Calculated properties

rutile MnO2, under uniaxial strain of +1% in the [001] direction; revPBE; electronic density of states near the Fermi level (within about 0.2 eV): 0.173 states/eV per atom; largest on-site spin moment: 2.437 μ_B; vs experimental value: unstrained MnO2 (rutile, P42/mnm): ordered moment 2.34 μB (for Mn, neutron scattering)